First-principles data

cubic nickel orthosilicate (Ni2SiO4) (Fd-3m, no. 227) by DFT-LDA → max. atomic spin moment ms 1.531 μ_B; vs expt.: Ni2SiO4 (Pnma): ordered moment = 2.08 μB (for Ni, 2 K, neutron powder diffraction)
MoSeTe, ultrathin sheet by GGA-PBEsol → lattice constant a 3.383 Å, mean nearest-neighbor separation 2.587 Å, thickness between the outermost atoms 3.477 Å, min. Se–1NN distance 2.529 Å, distance from Se to its farthest first-shell neighbor 2.529 Å
orthorhombic Co4Pd (Cmcm, no. 63), -1.5% uniaxial strain along [100] by SevenNet-l3i5 (machine-learned potential) → E(ε) − E(0) 1.019 meV per atom, uniaxial stress (+ tensile, − compressive) -1.884 GPa
In2GaP3 (Imm2), -1.6% uniaxial strain along [010] by GGA-PBEsol → me* 0.07 m0
orthorhombic Cd3CoSe2S2 (Amm2, no. 38), spins ferromagnetic by GGA-PBE → heat of formation -0.4 eV/atom
SnSiO4 (I-4m2) by DFT-LDA → hole effective mass (harmonic mean over directions) 2.646 m0
monoclinic Re3SSe4Te (Cm, no. 8) by PET-OMAD-S (machine-learned potential) (remark: doubtful: it includes the strain energy of another functional's geometry) → heat of formation -0.1 eV/atom
tetragonal ordered Sn0.5Ge0.5 (I-4m2, no. 119), at 6 GPa by DFT-LDA → average volume per atom 21 Å^3/atom
MgCd2ZnO4 (P3m1), -1.5% biaxial strain in the (11-20) plane by AM05 → me* 0.12 m0
rhombohedral ordered Mg0.5Zn0.5Se (R-3m, no. 166) by DFT-LDA (remark: doubtful: the cell is unstable against strain in DFT) → GH 47.02 GPa, Hill-averaged Young's modulus 117.6 GPa, Poisson's ratio (Voigt–Reuss–Hill average) 0.251, vL (polycrystal) 5.126 km/s, transverse sound velocity vt of the polycrystalline aggregate 2.957 km/s, θD from the mean sound velocity 365.5 K
trigonal ordered Ga0.5In0.25Al0.25Sb (P3m1, no. 156) by PBE+D3 (remark: without LO-TO splitting) → highest phonon wavenumber at q = 0 (without LO–TO splitting) 316 cm⁻¹
Sc4SeS5, sheet by r2SCAN+D3(BJ) (remark: doubtful) → electron affinity (EA) 5.2 eV